Calculations on PdPb7Bi2 (space group I4/m) with DFT (r2SCAN) yield a mass per unit volume of 10.73 g/cm^3, an energy relative to the most stable decomposition products of 14 meV per atom, a cohesion energy of 2.90 eV/atom and a DOS at the Fermi level of 0.36 per eV per atom.
With hybrid DFT (HSE06), we obtain for K2 Se3 Si1 (space group C2/m) a computed band gap Eg of 2.80 eV.
With DFT (r2SCAN), we obtain for Li2 Mn1 O2 (space group I2₁2₁2₁) a net magnetization of 0.00 μB/atom.
Calculations on HfO2 (space group Pca21) (no spin) with DFT (r2SCAN) yield a cell volume per atom of 11.1 Å³/atom. In experiments on HfO2 (P21/c), the volume is 11.53 Å³/atom (diffraction).
With r2SCAN+rVV10, we obtain for Ba1 P4 Rh4 (space group P4/mmm) a net magnetization of 0.00 μB/atom.
Calculations on Lu3 Ni2 O9 Ta1 (space group P2₁/c) with r2SCAN+U yield a ΔEf of -3.05 eV/atom.
Calculations on Au2 Lu1 Yb1 (space group Fm-3m) with DFT-PBE yield a net magnetization of 0.00 μB/atom.
With r2SCAN+U, we obtain for Cu1 Fe1 La1 O5 Sr1 (space group P2/m) a net magnetization of 0.00 μB/atom.
Calculations on Gd1 Pb1 Rh1 (space group P-62m) with DFT (r2SCAN) yield a ΔEf of -0.72 eV/atom.
With DFT (r2SCAN), we obtain for Ge3 Hf3 Os2 (space group Cmcm) a ΔEf of -0.54 eV/atom.
With r2SCAN+D4, we obtain for As1 Bi1 Te3 (space group R3m) a net magnetization of 0.00 μB/atom.
Calculations on Ba1 Be2 N2 (space group I4/mcm) with r2SCAN+rVV10 yield a ΔEf of -1.20 eV/atom.
Calculations on Be1 O4 Si1 Sr1 (space group I-4) with DFT (r2SCAN) yield a net magnetization of 0.00 μB/atom.
With DFT-PBE, we obtain for Ir1 Nb1 (space group P4/mmm) a cell volume per atom of 16.1 Å³/atom. In the lab, Ir1 Nb1 (P4/mmm) shows a volume of 15.68 Å³/atom (diffraction).
Calculations on Ag2 In1 Li4 (space group P2/m) with r2SCAN+rVV10 yield a mass per unit volume of 5.12 g/cm^3, an energy relative to the most stable decomposition products of 33 meV per atom, a cohesion energy of 2.40 eV/atom and a DOS at the Fermi level of 0.27 per eV per atom.
With DFT (r2SCAN), we obtain for alarsite (AlAsO₄) a shear elastic modulus of 27 GPa and a Young modulus of 65 GPa.
With a study of an altermagnet's splitting in HSE06 (with r2SCAN's k-mesh correction), we obtain for CsLiFe2S4 (space group Cm) a mean altermagnetic spin-splitting energy calculated with the HSE06 hybrid functional of 0.122 eV.
With r2SCAN+U, we obtain for glaserite-type Na₃Fe(PO₄)₂ a cell volume per atom of 11.3 Å³/atom.
With DFT-PBE, we obtain for Er3O3ICl2 (space group C2/m) (remark: 4f levels left out) a computed smallest direct gap of 4.60 eV.
Calculations on Ti4H3 (space group P-4m2) with DFT (r2SCAN) yield a mass per unit volume of 4.16 g/cm^3, an energy relative to the most stable decomposition products of 38 meV per atom, a cohesion energy of 4.00 eV/atom and a DOS at the Fermi level of 0.65 per eV per atom.
Calculations on H3 La2 O2 Pd1 (space group C2/m) with DFT (r2SCAN) yield a computed band gap Eg of 0.13 eV.
Calculations on Tl3Ta3O6(BO3)2 (space group P-62m) with DD-r2SCANH with spin-orbit coupling yield a computed band gap Eg of 4.01 eV.
Calculations on Cl5 Tl2 V1 (space group P4/mmm) with r2SCAN+U yield a highest magnetic moment on any atom of 1.75 μB, a Js of 0.00 T and an energetic preference for ferromagnetism over the lowest-lying alternative ordering of -13 meV per magnetic atom.
Calculations on La2Co2I (space group P63/mmc) with DFT (r2SCAN) (remark: the magnetic order is undecided) yield a net magnetization of 0.51 μB/atom.